{"formula": "YNi3Mn4O12", "sg": "Im-3", "xc": "r2SCAN", "ΔE_f [eV atom⁻¹]": -1.98}
{"formula": "GdAlWO6", "sg": "Pna2_1", "xc": "HSE06", "ΔE_f [eV atom⁻¹]": -2.89}
{"formula": "(C2H3N)2(Br2)", "sg": "C2/m", "xc": "vdW-DF2", "ΔE_f [eV atom⁻¹]": -0.02}
{"formula": "ordered Li2Ba0.5Sr0.5", "sg": "P6_3mc", "xc": "r2SCAN", "ΔE_f [eV atom⁻¹]": 0.00}
{"formula": "ordered NaMg0.5Hg1.5", "sg": "P6_3/mmc", "xc": "r2SCAN", "ΔE_f [eV atom⁻¹]": -0.20}
{"formula": "Sc3Co2NiC3", "sg": "Ama2", "xc": "r2SCAN", "ΔE_f [eV atom⁻¹]": -0.41}
{"formula": "Sr2Pd2Al", "sg": "Fdd2", "xc": "r2SCAN", "ΔE_f [eV atom⁻¹]": -0.69}
{"formula": "Hf3InB", "sg": "Pm-3m", "xc": "r2SCAN", "ΔE_f [eV atom⁻¹]": -0.45}
{"formula": "In2AlN3", "sg": "P63mc", "xc": "r2SCAN", "ΔE_f [eV atom⁻¹]": -0.50}
{"formula": "AgCl2", "sg": "P2_1/c", "xc": "r²SCAN+rVV10", "ΔE_f [eV atom⁻¹]": -0.57}
{"formula": "Sc4Rh7Al6", "sg": "Im-3m", "xc": "r2SCAN", "ΔE_f [eV atom⁻¹]": -0.89}
{"formula": "AgCuInGaSe4", "sg": "I-4", "xc": "r²SCAN+rVV10", "ΔE_f [eV atom⁻¹]": -0.53}
{"formula": "KAlC", "sg": "P4/nmm", "xc": "r2SCAN", "ΔE_f [eV atom⁻¹]": 0.10}
{"formula": "Gd4P2Se3", "sg": "Immm", "xc": "PBE", "ΔE_f [eV atom⁻¹]": -1.76}
{"formula": "YNiAl", "sg": "P-62m", "xc": "r2SCAN", "ΔE_f [eV atom⁻¹]": -0.59}
{"formula": "CuTaS3", "sg": "P2_1/m", "xc": "r2SCAN", "ΔE_f [eV atom⁻¹]": -0.90}
{"formula": "C5H5NBrCl", "sg": "P21/m", "xc": "r²SCAN+rVV10", "ΔE_f [eV atom⁻¹]": -0.14}
{"formula": "Cr3Ga", "sg": "Pm-3n", "xc": "PBE", "ΔE_f [eV atom⁻¹]": -0.04, "experiment": "formation enthalpy -47.1 kJ/mol (give or take 0.019, by high-temperature direct synthesis calorimetry)"}
{"formula": "HgF3", "sg": "Pm-3m", "xc": "PBE", "ΔE_f [eV atom⁻¹]": -1.11}
{"formula": "Na2Fe3O6", "sg": "C2/m", "xc": "r2SCAN", "ΔE_f [eV atom⁻¹]": -1.65}
{"formula": "CsYMo2O8", "sg": "P-3m1", "xc": "r2SCAN", "ΔE_f [eV atom⁻¹]": -2.62}
{"formula": "CsNb3S6", "sg": "P-62m", "xc": "r²SCAN+rVV10", "ΔE_f [eV atom⁻¹]": -1.41}
{"formula": "Li6Zn3P4S16", "sg": "P1", "xc": "r2SCAN", "ΔE_f [eV atom⁻¹]": -0.86}
{"formula": "CsYbBr3", "sg": "Pnma", "xc": "r²SCAN+rVV10", "ΔE_f [eV atom⁻¹]": -2.18}
{"formula": "Pr6Fe13Sb", "sg": "I4/mcm", "xc": "r2SCAN", "ΔE_f [eV atom⁻¹]": -0.13}
{"formula": "Cs2SrPbSn3", "sg": "P2_1/m", "xc": "r2SCAN", "ΔE_f [eV atom⁻¹]": -0.48}
{"formula": "PbGe10Te6", "sg": "R-3m", "xc": "r²SCAN+rVV10", "ΔE_f [eV atom⁻¹]": -0.02}
{"formula": "PBrCl2", "sg": "P-1", "xc": "r²SCAN+D4", "ΔE_f [eV atom⁻¹]": -0.70}
{"formula": "ScAl3P4", "sg": "P-43m", "xc": "r2SCAN", "ΔE_f [eV atom⁻¹]": -0.79}
{"formula": "La2BrCl2", "sg": "C2/m", "xc": "HSEsol", "ΔE_f [eV atom⁻¹]": -2.04}
{"formula": "MnCrO3", "sg": "P-1", "xc": "r²SCAN+U", "ΔE_f [eV atom⁻¹]": -2.17}
{"formula": "Rb2NaRuCl6", "sg": "P-3m1", "xc": "r²SCAN+rVV10", "ΔE_f [eV atom⁻¹]": -1.71}